First-principles data

formula & symmetry & case & method & remark & calculated energy band gap [eV] & experiment \\
\hline
F6Fr2NaTl & Fm-3m & - & DFT-LDA & - & 3.55 & - \\
ordered Ba0.2Ca0.8Te & C2/m & (001)-plane biaxial strain: -4.5%, cell clamped out of plane & HSE06 hybrid DFT & - & 1.75 & - \\
AlN & Fm-3m & -2.4% biaxial strain in the (001) plane & AM05 & - & 4.58 & unstrained AlN (P63mc): band gap 6.19 eV (7 K) \\
Cs2GeF2Cl4 & I4/mmm & - & r2SCAN meta-GGA & - & 3.63 & - \\
ordered Ba0.5Sr0.5Te & P4/mmm & +2% uniaxial deformation along [001] & HSE06 hybrid DFT & - & 2.44 & - \\
Sr3SSe2 & P-3m1 & +1% uniaxial strain along [1-100], other dimensions held & HSE06 hybrid DFT & - & 3.15 & - \\
AgInSSe & I212121 & - & GW (G₀W₀@r2SCAN) & - & 1.05 & - \\
Be2Se3TeZn2 & R3m & - & sX-LDA & - & 1.49 & - \\
CdO2PSe & C2/m & - & HSE06+D3 & - & 2.78 & - \\
MoSi2Ta2Zr & Fmm2 & - & vdW-DF3-opt2 & - & 0.00 & - \\
Al6AsP5 & P-4m2 & -0.8% uniaxial deformation along [001] & HSE06 hybrid DFT & - & 2.16 & - \\
N2RuTa & Pmm2 & - & optPBE-vdW & - & 0.00 & - \\
YAuZn2Ge & I4mm & - & WC & - & 0.00 & - \\
FH4Li5 & C2/m & - & HSE06 hybrid DFT & - & 5.17 & - \\
Ge5SSe3Te & R3m & - & HSE06 hybrid DFT & - & 0.66 & - \\
BaBi2B2O7 & R32 & - & N12-SX & - & 3.84 & - \\
S3SeSiZn2 & P1 & - & HSE06 hybrid DFT & - & 3.38 & - \\
Ir3Mn & P4/mmm & - & HSE06 hybrid DFT & not the ground state & 0.00 & - \\
Li6YLuAs4 & C2/m & - & vdW-DF-cx & doubtful: the gap is so narrow that the bands may be crossed or inverted & 0.11 & - \\
rock-salt ZnO & Fm-3m & - & r2SCAN meta-GGA & - & 1.51 & ZnO (phase not stated): band gap 3.2 eV (probably optical gap) \\
Ca3Y & Pm-3m & - & SCAN & - & 0.00 & - \\
CaIn3Sc2 & P2/m & - & HSE06 hybrid DFT & - & 0.00 & - \\
GdSeF & P4/nmm & on the lattice of GdSF & HSE06 hybrid DFT & - & 1.23 & - \\
CGe2Si5 & I-42m & - & vdW-DF-C09 & - & 0.15 & - \\
Al4BP5 & R3m & - & DFT (PBEsol) & - & 1.07 & - \\
MgPt2Si & I4/mmm & cell parameters taken from MgPt2Ga & LDA (VWN) & - & 0.00 & - \\
AlP & P42/mnm & (100) plane strained biaxially by +0.5% & DFT-LDA & - & 1.63 & unstrained AlP (phase not stated): band gap 2.45 eV (approximate) \\
Cu2GeS2Se & Imm2 & -0.5% biaxial strain in the (001) plane & HSE06 hybrid DFT & doubtful & 0.78 & - \\
AuCu3Hg4 & P4/mmm & on the lattice of AuCu3Zn4 & WC & - & 0.00 & - \\
Li3Se2TaTe2 & Cmm2 & +0.75% uniaxial deformation along [010] & r2SCAN meta-GGA & - & 2.30 & - \\
Mo2Ta & P4/nmm & - & r2SCAN meta-GGA & - & 0.00 & - \\
Pt3RhZn4 & P4/mmm & strained +3% in shear between [100] and [001] & GAM & - & 0.00 & - \\